DFT results

At the DFT-PBE level, w-BN (P63mc) (remark: without LO-TO splitting) shows an ω_max(Γ) of 1110 cm⁻¹. Experiment gives BN (hexagonal, P63/mmc) a highest zone-centre phonon of 1370 cm⁻¹ (Lorentz oscillator parameters from literature infrared data).
At the rVV10 level, NaYF4 (R-3m) (remark: without LO-TO splitting) shows an ω_max(Γ) of 444 cm⁻¹.